Simulation summary

- Ta$_2$TcRhAs$_2$ (P2$_1$/m, No. 11): r2SCAN meta-GGA formation energy -0.5 eV/atom
- Rh/Rh(100) (T = 750 K, F = 30 ML/s): DFT (PBE) terrace barrier 0.912 eV, descent barrier 1.21 eV
- PbCd2F6 (P-31m): r2SCAN+rVV10 volume 16 Å³/atom
- GaAlTeSe (Fmmm, No. 69), (010) face: r2SCAN+D4 ionization potential 4.8 eV
- Y$_2$MgGa$_2$ (P4/mbm, No. 127): DFT (PBE) magnetic moment 0.0 μB/atom
- 10-µm-thick zinc-blende BN drift layer with a doping concentration of 8×10¹⁵ cm⁻³: VASP (PBE) (remark: an upper limit) log10 of the tunnelling current at breakdown -20 A/cm²
- beryllium-doped GaP with a dopant concentration of 10^17.5 cm⁻³, grown at 1000 °C with anion share 0.7 and a hydrogen partial pressure of 10^−2 bar: HSE (33% exact exchange) with charged-cell correction acceptor level 0.0392 eV
- WBe$_{12}$ (I4/mmm, No. 139): r2SCAN meta-GGA formation energy -0.1 eV/atom
- LiPt$_2$ (P6$_3$/mmc, No. 194): DFT (PBE) volume 15 Å³/atom [experimental value: LiPt2 (Fd-3m): volume = 18.29 Å³/atom (diffraction)]
- BaLa$_3$Pr$_2$Ni$_6$ (P2$_1$/m, No. 11), pair: Ba La: a learned potential cost of the cheapest exchange of two atoms by a learned potential, in cells that it relaxed and DFT didn't 0.09 eV, height of the lowest other order in the smallest cells, or in any if it lies clearly below the crystal, by a learned potential, in cells that it relaxed and DFT didn't -11 meV per atom
- ZnBeO2 (Pna21): r2SCAN+rVV10 hole mass in the heaviest direction 3.76 mₑ, holes' distance to the next band at their edge 0.05 eV, electrons' least distance to the next band, among the states near their edge 3.40 eV, holes' least distance to the next band, among the states near their edge 0.00 eV, distance from the electrons' edge to the other spin's 0.00 eV, distance from the holes' edge to the other spin's 0.00 eV
- CsKMg$_2$F$_6$ (P4/mmm, No. 123): r2SCAN meta-GGA depth of the self-trapped hole's level 4.20 eV, hole self-trapping energy 1.40 eV
- BiBO$_3$ (P2$_1$/c, No. 14): r2SCAN meta-GGA volume 13 Å³/atom [experimental value: volume = 13.07 Å³/atom (diffraction)]
- Si: silicon with 1 N and 2 S added, and 4 Si removed, in charge state +1, structure eaee41: our DFT code (PBEsol) energy from the start -1.68 eV
- Th$_3$Ni$_3$Sb$_4$ (I-43d, No. 220): r2SCAN+rVV10 calculated band gap 0.8 eV
- WMoO$_6$ (Pmn2$_1$, No. 31): r2SCAN meta-GGA formation energy -2.1 eV/atom